DFT results

We ran r²SCAN on the Zr3AlGe2Si3 (1 5 0) surface (Cmcm) and found that its workfunction is 3.89 eV. When chantalite (CaAl2SiO4(OH)4) is calculated with r²SCAN, the mean atomic volume is 8.8 Å3/atom. Measurements on it find a volume of 8.92 Å³/atom (diffraction). We ran HSE06 on GaSiTe (P-3m1) and found that its computed smallest valence-to-conduction band separation at the same k-point is 1.69 eV and its bandgap calculated with spin–orbit coupling (SOC) is 1.19 eV. When the Ba5Zn3O (0 0 1) surface (P4/nmm) is calculated with r²SCAN, the non-dissociative NH3 adsorption energy with the r2SCAN functional is -0.52 eV. When a neutral C vacancy in Nb5C2 (C2/c) is calculated with r²SCAN, the net magnetic moment of the vacancy supercell relative to the pristine supercell is 0.00 Bohr magnetons. We ran r²SCAN on HgW4S8 (Amm2) and found that its magnetic moment is 0.00 μ_B/atom. We ran HSE06 on MgGa2S4 (C2/c) and found that its computed smallest valence-to-conduction band separation at the same k-point is 3.22 eV and its bandgap calculated with spin–orbit coupling (SOC) is 3.21 eV. When Pd2InGa (P4/mmm) is calculated with r²SCAN, the enthalpy of formation is -0.57 eV atom⁻¹. We ran r²SCAN on Ti3HgC2 (P63/mmc) and found that its compression modulus is 163 GPa. When O1-CoO2 (P-3m1) is calculated with r2SCAN+U+rVV10, the mean atomic volume is 9.8 Å3/atom. When CoO2 (Cm) is measured, the volume is 10.12 Å³/atom (diffraction). When GaCr14Te28 (P-3) is calculated with r2SCAN+rVV10, the enthalpy of formation is -0.37 eV atom⁻¹. When WSiP3 (P-3m1) is calculated with r²SCAN, the computed band gap Eg is 0.75 eV. We ran r²SCAN on RbBa4Nb13O22 (I4mm) and found that its G is 91 GPa and its elastic modulus is 229 GPa. We ran r2SCAN+U on Sc2WO6 (P312) and found that its enthalpy of formation is -3.15 eV atom⁻¹. When LiVMoS4 (Pmma) is calculated with r²SCAN, the mean atomic volume is 16.6 Å3/atom. We ran r2SCAN+U on Sc3IrMo4O16 (Immm) and found that its maximum local moment m_max is 0.59 Bohr magnetons, its magnetic polarization J is 0.00 T and its E(lowest non-FM order) − E(FM) is -6.9 meV per magnetic atom. We ran r²SCAN on the (10-12) surface of HfV2 (P63/mmc) and found that its workfunction is 3.67 eV. When the MgNi2Ga (2 1 0) surface (Fm-3m) (no spin) is calculated with r²SCAN, the E_surf is 1.64 J m-2. We ran r²SCAN on the ZrW2N4 (1 1 0) surface (Pbcn) and found that its E_surf is 2.59 J m-2. We ran HSE06 on BaTiTeO6 (Pnma) and found that its computed smallest valence-to-conduction band separation at the same k-point is 3.55 eV and its bandgap calculated with spin–orbit coupling (SOC) is 3.46 eV. We ran PBEsol on Y2Mg11Si (P4/nmm) and found that its G is 19 GPa and its elastic modulus is 49 GPa. When Cs3Ga7Ge6As4 (F-43m) is calculated with r2SCAN+rVV10, the crystallographic density Dx is 5.60 g/cc, the formation energy ΔEcp relative to the most competing phases is -13 meV atom⁻¹ and the cohesive energy (E_coh) is 3.34 eV atom⁻¹. When Sc17Ti4Ta4C21 (P-1) is calculated with r²SCAN (remark: the magnetic order is undecided), the magnetic moment is 0.07 μ_B/atom. We ran r2SCAN+rVV10 on the Ta3Pd6Hg2 (0 0 1) surface (Immm) and found that its E_surf is 0.49 J m-2.